{"formula": "monoclinic Pb2MgSnSe4", "sg": "P2/m, no. 10", "case": "ε_[010] = +2.25%, uniaxial", "xc": "SG4", "volume [Å³ per atom]": 25.9}
{"formula": "W3VGeSi7", "sg": "P4mm", "xc": "vdW-DF3-opt2", "volume [Å³ per atom]": 13.6}
{"formula": "half-Heusler MgCuSb", "expt.": "volume = 19.55 Å³/atom (diffraction)", "xc": "r2SCAN", "volume [Å³ per atom]": 19.7}
{"formula": "hexagonal NiSn", "sg": "P63/mmc, no. 194", "expt.": "volume = 18.18 Å³/atom (diffraction)", "xc": "SevenNet-l3i5 (machine-learned potential)", "volume [Å³ per atom]": 17.4}
{"formula": "orthorhombic Rh2CdPb3", "sg": "Fmmm, no. 69", "xc": "mBEEF", "volume [Å³ per atom]": 23.1}
{"formula": "Ba2Zn4Bi3P", "sg": "C222", "case": "-1.5% biaxial strain in the (001) plane", "xc": "SOGGA", "volume [Å³ per atom]": 24.4}
{"formula": "triclinic ordered Mo0.25W0.75O3", "sg": "P1, no. 1", "xc": "BEEF-vdW", "volume [Å³ per atom]": 14.1}
{"formula": "tetragonal TiZn2Si", "sg": "P4/mmm, no. 123", "case": "biaxial ε_∥ = +2%, (001) plane", "xc": "MACE-MPA-0 (machine-learned potential)", "volume [Å³ per atom]": 14.7}
{"formula": "spinel magnesium orthosilicate", "case": "ε_[111] = -3%, uniaxial", "expt.": "unstrained Mg2SiO4 (Fd-3m): volume = 9.36 Å³/atom (diffraction)", "xc": "GAM", "volume [Å³ per atom]": 9.4}
{"formula": "Hg7Sn", "sg": "Fm-3m", "xc": "GAM", "volume [Å³ per atom]": 33.6}
{"formula": "tetragonal LiHg2BSe4", "sg": "I-4, no. 82", "case": "biaxial ε_∥ = -1.5%, (001) plane", "xc": "r2SCAN", "volume [Å³ per atom]": 22.8}
{"formula": "orthorhombic Ni2Ta4S7O5", "sg": "Amm2, no. 38", "xc": "HSE12", "remark": "doubtful", "volume [Å³ per atom]": 19.4}
{"formula": "orthorhombic Sr2CdBi2", "sg": "Cmc21, no. 36", "xc": "vdW-DF-cx", "volume [Å³ per atom]": 34.1}
{"formula": "trigonal Rh2In3", "sg": "P-3m1, no. 164", "case": "ε_[0001] = -1.6%, uniaxial", "xc": "PBEsol", "volume [Å³ per atom]": 18.7}
{"formula": "rhombohedral ordered ZnGa1.5Al0.5O4", "sg": "R-3m, no. 166", "case": "biaxial ε_∥ = -3%, (0001) plane", "xc": "SevenNet-l3i5 (machine-learned potential)", "volume [Å³ per atom]": 10.1}
{"formula": "hexagonal ordered Ge0.5Si0.5C", "sg": "P-6m2, no. 187", "case": "ε_[11-20] = -1%, uniaxial", "xc": "GFN1-xTB (tight binding)", "volume [Å³ per atom]": 18.1}
{"formula": "trigonal ordered NbS0.75Se1.25", "sg": "P3m1, no. 156", "case": "ε_[1-100] = -2.4%, uniaxial", "xc": "rVV10", "volume [Å³ per atom]": 21.7}
{"formula": "monoclinic Zn2SnTeSe3", "sg": "Cm, no. 8", "xc": "r2SCAN", "volume [Å³ per atom]": 27.3}
{"formula": "V4ZnInN2", "sg": "P-6m2", "xc": "r²SCAN+rVV10+SOC", "volume [Å³ per atom]": 12.1}
{"formula": "rhombohedral GST124", "sg": "R3m, no. 160", "case": "biaxial ε_∥ = -1%, (0001) plane", "xc": "r²SCAN+rVV10", "volume [Å³ per atom]": 31.1}
{"formula": "orthorhombic ordered Ta3Mo0.5W1.5", "sg": "Amm2, no. 38", "xc": "r2SCAN", "volume [Å³ per atom]": 17.0}
{"formula": "hexagonal Ni6InSb", "sg": "P-6m2, no. 187", "xc": "HSE06", "volume [Å³ per atom]": 12.5}
{"formula": "Ba2Au2CoO2Se2", "sg": "I4/mmm", "xc": "r2SCAN", "remark": "doubtful", "volume [Å³ per atom]": 19.7}
{"formula": "rhombohedral LaPdCu2", "sg": "R3m, no. 160", "xc": "HSE06", "volume [Å³ per atom]": 19.8}
{"formula": "W2SeS2Te", "sg": "Cm", "xc": "r²SCAN+rVV10", "volume [Å³ per atom]": 20.7}
{"formula": "monoclinic CsTlIn2I4", "sg": "P2/m, no. 10", "case": "ε_[010] = +1%, uniaxial", "xc": "PBEsol", "volume [Å³ per atom]": 43.8}
{"formula": "orthorhombic Ag2PdPt5", "sg": "Amm2, no. 38", "xc": "PBEsol", "volume [Å³ per atom]": 15.3}
{"formula": "NaCl-type gallium nitride", "expt.": "GaN (P63mc): volume = 11.52 Å³/atom (diffraction)", "xc": "r2SCAN", "volume [Å³ per atom]": 9.4}
{"formula": "rhombohedral AgLiSn2Br6", "sg": "R3, no. 146", "xc": "r2SCAN", "volume [Å³ per atom]": 31.7}
{"formula": "tetragonal CsRb2TeF", "sg": "P4/mmm, no. 123", "xc": "r2SCAN", "volume [Å³ per atom]": 36.0}
{"formula": "tetragonal AuIn3Sb2Te2", "sg": "P-4m2, no. 115", "xc": "optB86b-vdW", "volume [Å³ per atom]": 34.6}
{"formula": "monoclinic Bi3SbTe6", "sg": "Pm, no. 6", "xc": "r²SCAN+D4", "volume [Å³ per atom]": 34.8}